Simulation summary

We ran PBE on SnHf<sub>2</sub>SiO<sub>8</sub> (space group #119) ((100) in-plane biaxial strain of +1%) and found that its mean atomic volume is 12.3 Å³/atom.

Experiment gives ZrO2 (Fm-3m) a band gap of 5.8 eV (cubic fluorite, indirect). We ran PBE on fluorite zirconium dioxide and found that its calculated energy band gap is 3.33 eV.

We ran PBEsol on WC<sub>3</sub>O<sub>8</sub> (space group #5) (external pressure of 8 GPa) and found that its mean atomic volume is 8.7 Å³/atom.

We ran GW (G0W0 from LDA) on Ba<sub>2</sub>CsPI<sub>2</sub> (space group #187) and found that its calculated min. direct gap is 2.268 eV.

We ran r2SCAN on GaIn<sub>6</sub>NAs<sub>6</sub> (space group #160) and found that its E<sub>form</sub> is -0.18 eV/atom.

When ReMo<sub>3</sub>S<sub>8</sub> (space group #25) ((010) in-plane biaxial strain of -4.5%) is calculated with PBE+D3(BJ), the first-shell Mo bond distance (max.) is 2.405 Å and the lattice strain Δd/d<sub>0</sub> of the (010) planes is 1.969 %.

We ran r2SCAN on W<sub>2</sub>GaCuO<sub>8</sub> (space group #15) and found that its mean atomic volume is 10.8 Å³/atom.

When Au2Bi (space group Fd-3m) is calculated with MACE-MPA-0 (machine-learned potential) (remark: without LO-TO splitting), the ω<sub>max</sub>(Γ) is 156 cm⁻¹.

When CuSrSb (space group #194) ((0001) in-plane biaxial strain of +3%) is calculated with PBEsol (remark: doubtful), the average in-plane normal stress (+ tensile, − compressive) is 4.027 GPa.

In the lab, AlIn3P4 (alloy, P63mc) shows a band gap of 2.05 eV (nanostructure, 300 K, cathodoluminescence). We ran GW (G0W0 from PBE) on AlIn<sub>3</sub>P<sub>4</sub> (space group #8) (-2.4% [001] uniaxial strain) and found that its calculated min. direct gap is 1.692 eV.

When Mg2WB6 (space group P6/mmm) (+2% biaxial strain in the (0001) plane, other dimensions held) is calculated with PBE, the electronic density of states near the Fermi level (within about 0.2 eV) is 0.262 states/eV per atom.

When Zr<sub>2</sub>SrBaS<sub>6</sub> (space group #187) is calculated with PET-OMat-S (machine-learned potential), the mean atomic volume is 25.3 Å³/atom.

When TiNbPb<sub>2</sub>O<sub>6</sub> (space group #99) is calculated with PBEsol, the mean atomic volume is 12.7 Å³/atom.

When BaCeNCl3 (space group Ima2) is calculated with PBE, the lattice constant a is 6.222 Å, the unit-cell parameter b is 6.837 Å, the c lattice constant is 14.83 Å, the ρ<sub>calc</sub> is 4.188 g/cc, the ⟨d<sub>NN</sub>⟩ is 2.677 Å and the d<sub>min</sub>(N–first shell) is 2.119 Å.

We ran PBE on BiPb (space group #225) and found that its B<sub>0</sub> is 39 GPa.

We ran PBEsol on W4BSe (space group I-4m2) and found that its calculated energy band gap is 0.00 eV.

When Ni<sub>2</sub>Co<sub>2</sub>GeSi<sub>3</sub> (space group #6) ((001) in-plane biaxial strain of -0.5%) is calculated with PET-OMat-S (machine-learned potential), the strain energy per atom is 0.541 meV per atom and the average in-plane normal stress (+ tensile, − compressive) is -1.416 GPa.

We ran HSEsol on CsAuBr2Cl (space group Cm) (+3.38% shear strain between [100] and [010]) (remark: doubtful: the step to a band edge, which was taken from another method's bands, may not hold here) and found that its calculated energy band gap is 0.58 eV.

As measured, SiO2 (P42/mnm) has an optical gap of 8.75 eV (single crystal, 290 K, optical absorption threshold). When stishovite (silicon dioxide) is calculated with PBE, the calculated energy band gap is 5.40 eV.

We ran PBE+D3(BJ) on Ga<sub>2</sub>In<sub>6</sub>Se<sub>5</sub>S<sub>3</sub> (space group #156) (+3% [1-100] uniaxial strain) (remark: doubtful: the gap is so narrow that the bands may be inverted) and found that its orientationally averaged effective hole mass (harmonic average) is 0.111 m0.

When B<sub>2</sub>AsSb (space group #156) ((0001) in-plane biaxial strain of -1.6%) is calculated with PW91, the strain energy per atom is 7.798 meV per atom and the average in-plane normal stress (+ tensile, − compressive) is -4.806 GPa.

We ran PBEsol on Sn2GeSi3N8 (space group Pm) and found that its mean atomic volume is 12.6 Å³/atom.

We ran GLLB-SC on defect chalcopyrite zinc gallium selenide and found that its orientationally averaged effective hole mass (harmonic average) is 0.351 m0.

When MoZrS<sub>4</sub> (space group #187) (+1.5% [11-20] uniaxial strain) is calculated with LDA+SOC (remark: doubtful), the electronic density of states near the Fermi level (within about 0.2 eV) is 0.185 states/eV per atom.